Calculated properties

compound	symmetry	system	functional	remark	result	measured
LaEr2In3	P4/mmm, tetragonal	-	DFT-PBEsol	-	density 8.389 g/cm³; mean distance to the nearest neighbour 3.246 Å; lattice constant a 3.738 Å; lattice constant c 11.59 Å; mean distance from the Er site to its 8 nearest neighbours 3.220 Å	-
TiCu2Ga	P63/mmc, hexagonal	-	r²SCAN+SOC	-	volume 13.8 Å³/atom	-
2H-AuAlO2	P63/mmc, hexagonal	-	vdW-DF2	-	volume 12.4 Å³/atom	-
MgCdZnTe3	Cm, monoclinic	-	PET-OMAD-S (machine-learned potential)	-	lowest optical phonon at the zone centre (negative if imaginary) 40.88 cm⁻¹; mean lattice thermal conductivity at 300 K 5.206 W/(m K); mean lattice thermal conductivity at 300 K with a single isotope of each element 5.314 W/(m K)	-
Mo3Ni2	C2/m	-	DFT-r2SCAN	-	density of states within about 0.2 eV of the Fermi level 0.513 states/eV per atom; shear modulus (Hill average) 104.3 GPa; Young's modulus (Hill average) 275.8 GPa; Poisson's ratio (Hill average) 0.323; longitudinal speed of sound in a polycrystal 6.310 km/s; transverse speed of sound in a polycrystal 3.230 km/s	-
Ga5Al3TeSe7	P3m1, trigonal	-2.25% (0001) biaxial strain	HSE06+D3(BJ)	without LO-TO splitting	highest zone-center phonon frequency 483 cm-1	-
RhScBr6	C2, monoclinic	-	DFT-r2SCAN	doubtful: it includes the strain energy of another functional's geometry	formation energy -1.40 eV/atom	-
CH5NO2	Pc, monoclinic	at 4 gigapascals	HSE06+D3(BJ)	-	lowest optical phonon at the zone centre (negative if imaginary) 55.88 cm⁻¹	-
Cd2Hg3Zn3Te8	P3m1, trigonal	-	vdW-DF-cx	doubtful: it includes the strain energy of another functional's geometry	formation energy -0.22 eV/atom	-
3R-MoSSe	R3m, rhombohedral	-1.5% (0001) biaxial strain	GFN1-xTB (tight binding)	doubtful: it relaxed to a cell whose proportions differ from the given one's by over 8%	volume 18.3 Å³/atom	-
La2S2Te	Immm, orthorhombic	-	DFT-PBEsol	-	static dielectric constant 13.5	-
CaMgAgAuCd	C2221, orthorhombic	-	DFT-r2SCAN	-	volume 22.8 Å³/atom	-
eta-AuSn4	Ccce, orthorhombic	-0.8% uniaxial strain parallel to [100]	DFT-r2SCAN	-	lattice constant a 6.438 Å; lattice constant b 12.08 Å; lattice constant c 6.539 Å; density 8.773 g/cm³; mean distance to the nearest neighbour 2.884 Å; shortest distance from Sn to its first shell of neighbours 2.884 Å	AuSn4 (Ccce): a = 6.516 Å (298 K, Bond X-ray diffractometry, on the paper's own axes); unstrained AuSn4 (η, PtSn4 type, Aea2): density = 9.2 g/cm³
akimotoite (MgSiO3)	-	-1.5% uniaxial strain parallel to [1-100]	DFT-r2SCAN	-	volume 8.7 Å³/atom	unstrained MgSiO3 (R-3): volume = 8.75 Å³/atom (diffraction)
tetragonal HfO2	-	-1.2% (001) biaxial strain	DFT-r2SCAN	-	lowest optical phonon at the zone centre (negative if imaginary) 94.05 cm⁻¹; mean lattice thermal conductivity at 300 K 5.821 W/(m K); lattice thermal conductivity across the c axis at 300 K 6.366 W/(m K); lattice thermal conductivity along the c axis at 300 K 4.731 W/(m K); mean lattice thermal conductivity at 300 K with a single isotope of each element 5.827 W/(m K)	unstrained HfO2 (monoclinic, P21/c): thermal conductivity = 1.14 W/(m K), thermal conductivity = 1.67 W/(m K) (311 K); unstrained HfO2 (phase not stated): thermal conductivity = 1.14 W/(m K) (298 to 698 K)
Ga2SeS	R3m	+0.5% uniaxial strain along [1-100]	r²SCAN+D3(BJ)	-	mean transverse strain -0.115 %	-
ScAlRh2	Fm-3m	-	DFT-PBEsol	-	lowest optical phonon at the zone centre (negative if imaginary) 191.9 cm⁻¹	-
Ti2SnO6	P-31m, trigonal	-	revTPSS	-	volume 11.0 Å³/atom	-
MoCo2	Cmcm, orthorhombic	at 15 gigapascals	DFT (LDA)	-	density of states within about 0.2 eV of the Fermi level 1.068 states/eV per atom	-
ordered HgSe0.75Te0.25	R3m, rhombohedral	+2.4% (11-20) biaxial strain	DFT-PBEsol	-	lowest optical phonon at the zone centre (negative if imaginary) 19.05 cm⁻¹	-
ordered Ba0.8Ca0.2Se	R-3m, rhombohedral	+1.12% [0001]/[1-100] shear strain	PET-MAD-S 1.6 (machine-learned potential)	-	energy relative to the unstrained cell 0.447 meV/atom; shear stress 0.367 GPa	-
FeGa	P6/mmm	-	DFT-PBEsol	-	transverse speed of sound in a polycrystal 3.119 km/s; elastic Debye temperature 427.1 K	-
Al4N3P	P-43m	+1.5% biaxial strain in the (001) plane	PET-MAD-S 1.6 (machine-learned potential)	-	volume 12.8 Å³/atom	-
ordered InP0.75Sb0.25	R3m, rhombohedral	same cell size and shape as In4As3Sb	PET-MAD-S 1.6 (machine-learned potential)	without LO-TO splitting	highest zone-center phonon frequency 307 cm-1	-